Calculated properties

Compound  Symmetry  Functional  Result  observed
TiLi₂S₃  C2/m  r2SCAN  volume 16 Å³/atom  -
In₅RhLa  P4/mmm  r2SCAN  shear modulus 41.3 GPa; Young's modulus 104 GPa; Poisson ratio 0.26; density 8.01 g/cm³; hydrostatic bulk modulus 72.8 GPa; universal anisotropy index 0.04  -
RuPdCa₂O₆  C2/m  r2SCAN  volume 12 Å³/atom  -
MgFeO₅P  Cc  r2SCAN+U  mean Bader charge (Mg) 1.78 e; mean Bader charge (Fe) 1.97 e; mean Bader charge (P) 3.88 e; mean Bader charge (O) -1.53 e  -
Cu₃Te₂O₆Cl₂  C2/m  r2SCAN+rVV10 shifted to the HSE06 gap  refractive index at 589 nm (at 53° from a) 1.91; refractive index at 589 nm (at 35° from c) 2.19; refractive index at 589 nm (along b) 2.26  -
ThAg₂Tl₂Te₄  C2/m  r2SCAN+rVV10  distance to the next valence band 0.21 eV  -
Na2InUCl8  P2/m  r2SCAN+U  energy of formation -1.9 eV/atom  -
Ga₄Sb₂O₉  Pbam  r2SCAN  electrons per atom (filled shells, Ga 4s) 0.5; band centre from the valence band top (filled shells, Ga 4s) -6.20 eV; electrons per atom (filled shells, Ga 4p) 0.8; band centre from the valence band top (filled shells, Ga 4p) -3.93 eV; electrons per atom (filled shells, Sb 5s) 1.5; band centre from the valence band top (filled shells, Sb 5s) -5.90 eV  -
Ho₂BaTe₄  Pnma  r2SCAN+rVV10  volume 35 Å³/atom  volume = 34.70 Å³/atom (diffraction)
SnGa₂Co₂  P3̄m1  r2SCAN  electrons per atom (filled shells, Sn 5s) 1.3; band centre from the Fermi level (filled shells, Sn 5s) -8.23 eV; electrons per atom (filled shells, Sn 5p) 2.6; band centre from the Fermi level (filled shells, Sn 5p) -4.16 eV  -
Li2Mg2TeO6  C2/m  r2SCAN shifted to the HSE06 gap  refractive index at 589 nm (nearly perpendicular to the ab plane) 1.72; refractive index at 589 nm (at 5° from a) 1.75; refractive index at 589 nm (along b) 1.77  -
Zn₂Pt₄ZrMg  P4/mmm  r2SCAN  electrons per atom (filled shells, Zr 4d) 3.1; band centre from the Fermi level (filled shells, Zr 4d) -3.55 eV; electrons per atom (filled shells, Pt 5d) 9.2; band centre from the Fermi level (filled shells, Pt 5d) -3.58 eV; electrons per atom (filled shells, Zn 3d) 10; band centre from the Fermi level (filled shells, Zn 3d) -7.48 eV  -
U₂CeLi₃Se₆  C2/m  r2SCAN  electron mass (along a) 0.32 m_e; electron mass (along b) 0.32 m_e; electron mass (normal to the ab plane) 0.73 m_e  -
Fe₂Sr₃O₈  R3̄m  r2SCAN+U  volume 14 Å³/atom  -
NaNpO2(AsO4)  P-1  r2SCAN shifted to the HSE06 gap  onset of direct absorption at 1 per μm 4.98 eV; calculated onset above band gap 1.26 eV; onset of direct absorption at 10 per μm 5.42 eV; direct absorption at 589 nm 0.00 per μm; efficiency of an ideal solar cell 0.5 μm thick by direct absorption 0.0 %  -
ThRbBS₄  P2₁/m  r2SCAN  hole mass (along b) 0.29 m_e; hole mass (along a) 3.0 m_e; hole mass (normal to the ab plane) 30 m_e  -